Task: estimate the rev-vdW-DF2 result for Ge2Al2Te5 in P-3m1 (+2.4% isotropic strain within the (0001) plane).
Answer: cell length a 4.203 Å, lattice parameter c 16.51 Å, mass density 5.505 g/cm3, average nearest-neighbor distance 2.885 Å, shortest Te–X distance (X in the first shell) 2.764 Å and largest Te–ligand distance in the first coordination shell 3.043 Å

Q: What does PET-OMat-S (machine-learned potential) give for HfTa in P-3m1?
A: The ΔH_f is 0.22 eV atom⁻¹.

Q: What does DFT (PBE) give for a sheet of NbS2 (+1% biaxial strain in its plane)?
A: The N(E_F) is 0.933 states/eV per atom and the average in-plane stress (tensile positive) is 1.444 N/m.

Task: estimate the DFT (PBE) result for SnSi2 in I-4m2.
Answer: C33 107.1 GPa, C44 52.00 GPa, VRH Poisson's ratio 0.228, estimated Vickers hardness (empirical correlation) 6.487 GPa, longitudinal wave velocity of the polycrystalline aggregate 5.628 km s⁻¹ and polycrystalline transverse sound velocity 3.342 km s⁻¹

Task: estimate the r2SCAN meta-GGA result for eitelite Na2MgC2O6 (external pressure of 2.5 GPa).
Answer: static k value 6.2

Task: estimate the PET-MAD-S 1.6+D3(BJ) (machine-learned potential) result for NaAgSe in P4/nmm.
Answer: C44 11.73 GPa, VRH Poisson's ratio 0.357, longitudinal wave velocity of the polycrystalline aggregate 3.361 km s⁻¹, polycrystalline transverse sound velocity 1.583 km s⁻¹ and elastic Debye temperature θ_D 187.1 K

Task: estimate the CHGNet 0.3.0 (machine-learned potential) result for CuAu-ordered InGaSb2 in P-4m2 (+1% isotropic strain within the (001) plane).
Answer: softest optical mode frequency at q = 0 (negative if unstable) 34.85 cm-1

Task: estimate the SevenNet-l3i5 (machine-learned potential) result for rock-salt InN in Fm-3m.
Answer: modulus of rigidity (Hill average) 84.76 GPa, Young's modulus (Voigt–Reuss–Hill average) 214.9 GPa, C11 254.4 GPa, C12 104.4 GPa, C44 91.98 GPa and VRH Poisson's ratio 0.268

Task: estimate the HSE06@PBE result for Li2TaNbO6 in R3 (+2% isotropic strain within the (0001) plane).
Answer: calculated band gap 5.38 eV

Task: estimate the rev-vdW-DF2 result for ScGe2BiSe5 in P3m1 (-1% biaxial strain in the (0001) plane).
Answer: mean atomic volume 24.9 Å³ per atom

In the lab, PbF2 (Fm-3m) shows a band gap of 5.0 eV (cubic).
Task: estimate the HSE06@PBE result for fluorite PbF2.
Answer: calculated direct band gap 5.794 eV

Task: estimate the PET-OMat-S (machine-learned potential) result for GeSi4C5 in I-4m2 (+2.4% isotropic strain within the (001) plane).
Answer: strain energy 14.52 meV/atom and avg. in-plane stress (+ = tension) 8.797 GPa

Q: What does rev-vdW-DF2 give for h-BN in P63/mmc (-3% uniaxial strain parallel to [1-100])?
A: The strain energy is 21.86 meV/atom and the uniaxial stress σ (positive in tension) is -26.13 GPa.

Task: estimate the rev-vdW-DF2 result for InBr in Cmcm (+2% uniaxial strain parallel to [100]).
Answer: softest optical mode frequency at q = 0 (negative if unstable) 23.15 cm-1

Task: estimate the DFT (PBE) result for MnSe2 in Fd-3m (on the lattice of MnS2).
Answer: calculated band gap 0.00 eV

Q: What does r2SCAN+rVV10+SOC give for TiS2 in Pca21?
A: The calculated direct band gap is 0.681 eV.

Q: What does PBE0 give for Ba2TiSnO6 in Fm-3m (external pressure of 9 GPa)?
A: The calculated band gap is 5.57 eV.

In experiments on unstrained ZrO2 (Pca21), the volume is 11.28 Å³/atom (diffraction).
Task: estimate the r2SCAN meta-GGA result for polar orthorhombic ZrO2 (-1% isotropic strain within the (001) plane).
Answer: mean atomic volume 11.2 Å³ per atom

Task: estimate the vdW-DF-cx result for Mg2Mn3AlTe8 in R-3m (remark: doubtful: it includes the strain energy of another functional's geometry).
Answer: ΔH_f -0.28 eV atom⁻¹

Q: What does MS2 give for Zr2CN in P4/mmm?
A: The mean atomic volume is 12.5 Å³ per atom.

Q: What does DFT (PBE) give for SnAl2 in Immm (external pressure of 3 GPa)?
A: The largest Sn–ligand distance in the first coordination shell is 3.166 Å and the volumetric change is -4.757 %.

Q: What does r2SCAN meta-GGA give for TaNb2VO10 in Pm (external pressure of 4.5 GPa)?
A: The hole effective mass (harmonic mean over directions) is 2.167 m₀.

In the lab, Fe1.5Co1.5Si (alloy, Fm-3m) shows a saturation moment per atom of 1.405 μB (1.8 K, SQUID magnetometry).
Task: estimate the DFT (PBEsol) result for Fe3Co3Si2 in R3m.
Answer: total magnetic moment per atom 1.30 Bohr magnetons per atom

Q: What does DFT (PBEsol) give for MnZnAsBr in P3m1 (external pressure of 4 GPa)?
A: The calculated band gap is 0.00 eV.